Simulation summary

Q: What does DFT-HSE06 give for orthorhombic C$_{8}$O$_{4}$Se$_{2}$ (Pnnm)?
A: The calculated E$_{gap}$ is 2.04 eV.

Q: What does r2SCAN+U give for orthorhombic SmCrGeO5 (Pbam)?
A: The shear modulus is 91 GPa and the E-modulus is 235 GPa.

Task: estimate the r2SCAN+rVV10 result for triclinic indium niobium selenide (In$_{7}$NbSe$_{20}$) (P1).
Answer: shear modulus 11 GPa and E-modulus 27 GPa

Task: estimate the DFT-r2SCAN result for LuNi2Ge2 (I4/mmm).
Answer: magnetization M 0.00 Bohr magnetons per atom

Q: What does DD-RSH-CAM give for monoclinic sodium trivanadate (P2$_{1}$/m)?
A: The calculated minimum direct energy gap less the fundamental gap with the dielectric-dependent range-separated hybrid DD-RSH-CAM is 0.20 eV.

Q: What does DFT-r2SCAN give for Na3B5O8S (P21/c)?
A: The average volume per atom is 11.5 A^3/atom.
Measurements on it find a volume of 11.42 Å³/atom (diffraction).

Task: estimate the DFT-r2SCAN result for monoclinic intermetallic Zr$_{2}$Cu(201) surface (C2/m).
Answer: work function Φ 4.23 eV

Q: What does DFT-HSE06 give for tetragonal CuGa$_{2}$AsTe$_{2}$ (I$\bar{4}$m2)?
A: The calculated direct gap E$_{g}$^dir is 0.93 eV.

Task: estimate the DFT-r2SCAN result for the (101) surface of W11Al4 (P-1).
Answer: surface energy 3.08 J/m^2

Task: estimate the r2SCAN+rVV10 result for orthorhombic intermetallic Tb$_{2}$In$_{3}$Pb$_{3}$ (Pmmm).
Answer: volumetric mass density 10.21 g cm⁻³, decomposition energy (negative if stable) 13 meV per atom and D(E$_{F}$) 0.41 per eV per atom

Q: What does r2SCAN+rVV10 give for monoclinic digallium tritelluride (Cc)?
A: The average volume per atom is 31.4 A^3/atom.

Task: estimate the r2SCAN+rVV10 result for tetragonal intermetallic Sc$_{4}$Mg (I4/mmm) (remark: the magnetic order is undecided).
Answer: magnetization M 0.54 Bohr magnetons per atom

Q: What does DFT-r2SCAN give for monoclinic intermetallic YTh$_{3}$ (C2/m)?
A: The elongation of the crystal's equilibrium form is 1, the equilibrium crystal shape (ECS) flatness is 1.01, the mean specific surface energy of the Wulff polyhedron is 1.07 J/m^2, the formation energy of a 5 nm nanoparticle is 0.325 eV atom⁻¹ and the Wulff shape sphericity Ψ is 0.92.

Task: estimate the the study of doping limits (r2SCAN, against HSE06's band edges) result for orthorhombic CdSiN$_{2}$ (Pna2$_{1}$).
Answer: n-type doping limit below the conduction band minimum -0.07 eV and p-type pinning energy relative to the VBM 0.30 eV

Q: What does r2SCAN+rVV10 give for orthorhombic barium erbium telluride (BaEr$_{2}$Te$_{4}$) (Pnma) (remark: 4f moments left out)?
A: The magnetization M is 0.00 Bohr magnetons per atom.

Q: What does DFT-r2SCAN give for Ti3SnC2 MAX phase (P63/mmc)?
A: The calculated E$_{gap}$ is 0.00 eV.

Q: What does DFT-HSE06 give for 2H-aluminium nitride?
A: The calculated E$_{gap}$ is 5.65 eV.
When it is measured, the band gap is 6.02 eV (wurtzite, 298 K).

Task: estimate the r2SCAN+rVV10 result for Zn2BeO3 (Imm2).
Answer: effective mass of electrons 0.32 m0

Task: estimate the DFT-r2SCAN result for cubic intermetallic Mg$_{2}$AuGa (Fm$\bar{3}$m).
Answer: bulk modulus B 72 GPa

Q: What does DFT-r2SCAN give for Sr2MnZn2As2O2 (I4/mmm)?
A: The average volume per atom is 17.7 A^3/atom.

Task: estimate the r2SCAN+rVV10 result for rhombohedral potassium platinum tin selenide (K$_{2}$Pt$_{3}$SnSe$_{6}$) (R$\bar{3}$m).
Answer: shear modulus 17 GPa and E-modulus 42 GPa

Q: What does DFT-r2SCAN give for tetragonal Ca$_{2}$LaGeN (P4/mmm)?
A: The ΔE$_{f}$ is -1.08 eV atom⁻¹.

Q: What does r2SCAN+rVV10 give for cubic SbTe (Fm$\bar{3}$m)?
A: The ΔE$_{f}$ is 0.03 eV atom⁻¹.

Q: What does DFT-r2SCAN give for orthorhombic barium lutetium oxide (BaLu$_{2}$O$_{4}$) (Pnma)?
A: The bulk modulus B is 135 GPa.

Q: What does DFT-r2SCAN give for monoclinic hafnium nickel silicide (HfNi$_{3}$Si$_{2}$) (C2/m)?
A: The magnetization M is 0.00 Bohr magnetons per atom.

Task: estimate the DFT-r2SCAN result for tetragonal spinel lithium zinc niobate.
Answer: average volume per atom 11.0 A^3/atom
In experiments on LiZnNbO4 (P4322), the volume is 11.07 Å³/atom (293 K, diffraction).

Task: estimate the DFT-r2SCAN result for Re2N (P63/mmc).
Answer: volumetric mass density 18.74 g cm⁻³, decomposition energy (negative if stable) 41 meV per atom, energy of cohesion 6.68 eV atom⁻¹ and D(E$_{F}$) 0.33 per eV per atom

Q: What does DFT-r2SCAN give for tetragonal cerium platinum silicide (CePtSi) (I4$_{1}$md) (remark: the magnetic order is undecided)?
A: The maximum on-site magnetic moment is 0.86 μB, the magnetization is 0.00 T, the magnitude of the spin polarization at the Fermi level is 0.00 % and the energy advantage of parallel spin alignment over the best alternative arrangement is -1 meV per magnetic atom.

Task: estimate the the study of a defect in DD-RSH-CAM (with r2SCAN's lattice and size correction) result for a selenium monovacancy in monoclinic Zn$_{3}$SeS$_{2}$ (Cc).
Answer: DD-RSH-CAM donor ionization energy 1.77 eV, DD-RSH-CAM acceptor transition level of the defect relative to the valence band maximum 3.26 eV and deepest defect level from the nearest band edge (DD-RSH-CAM) 1.77 eV

Q: What does DFT-PBEsol give for Ag2GeSeS2 (Cmc21)?
A: The calculated E$_{gap}$ is 0.29 eV.

Q: What does DFT-r2SCAN give for orthorhombic intermetallic La$_{2}$Cu$_{2}$Ga (Immm)?
A: The average volume per atom is 21.9 A^3/atom.

Task: estimate the r2SCAN+rVV10 result for monoclinic cesium magnesium telluride (Cs$_{2}$Mg$_{2}$Te$_{3}$) (C2/m).
Answer: ΔE$_{f}$ -1.21 eV atom⁻¹